Calculated properties

- CsPbCl3 (P213): r2SCAN+rVV10 atomic volume 37.4 Å3/atom; vs observed: CsPbCl3 (Pm-3m): volume 35.22 Å³/atom (diffraction)